DFT results

beta-K2SO4-type Ba2SiO4, under 3 GPa pressure by HSE06@PBE -> calculated min. direct gap 6.753 eV
Fe2Co3PtNi6 in Pm, +2% biaxial strain in the (010) plane by PBEsol -> cell parameter a 5.088 angstrom, b lattice parameter 3.424 angstrom, c lattice constant 8.043 angstrom, ρ_calc 10.41 g/cm³, ⟨dNN⟩ 2.462 angstrom, minimum first-shell coordination distance d_min of Co 2.447 angstrom
ordered Ga0.75Al0.25As in #6, sheared by +3% between the [001] and [100] axes by SCAN -> harmonic mean of the directional hole effective masses 0.125 m_e
Pb2HfSnO6 in P4/mmm, at 5 GPa by revTPSS -> electron effective mass 0.26 m_e
ordered Sn0.5Si0.5O2 in #113 by HSEsol -> calculated min. direct gap 3.871 eV
SnSi5 in #156, -2.4% (0001) biaxial strain by LDA -> volume 20.8 Å³/atom
SrGaSnH in #156 by PBE -> ρ_calc 5.092 g/cm³, ⟨dNN⟩ 2.203 angstrom, cell parameter a 4.488 angstrom, c lattice constant 5.179 angstrom, mean distance d_avg of the 3 nearest atoms from the Sn site 2.703 angstrom [experimental value: a = 4.483, c = 5.191 Å (diffraction)]
TaVMo in #156 by PBE -> ρ_calc 11.43 g/cm³, ⟨dNN⟩ 2.694 angstrom, cell parameter a 4.415 angstrom, c lattice constant 2.821 angstrom, mean distance d_avg of the 8 nearest atoms from the V site 2.747 angstrom
MgCdSSe in #156, +2.4% (10-10) biaxial strain by PET-OMAD-S (machine-learned potential) -> volume 25.9 Å³/atom
Mn3WO6 in #146 by PBEsol -> cell parameter a 5.204 angstrom, c lattice constant 14.01 angstrom, ρ_calc 6.741 g/cm³, ⟨dNN⟩ 1.974 angstrom [experimental value: a = 5.323, c = 14.059 Å (Ni3TeO6-type, 290 K, hexagonal setting, combined synchrotron X-ray and neutron powder Rietveld refinement)]
Ge2ZrSnO6 in #123 by LDA (remark: doubtful) -> harmonic mean of the directional hole effective masses 1.506 m_e
ZrNF in #216, uniaxial strain ∥ [001]: +1% by PBEsol -> strain energy per atom 1.258 meV per atom, uniaxial stress σ (positive in tension) 3.942 GPa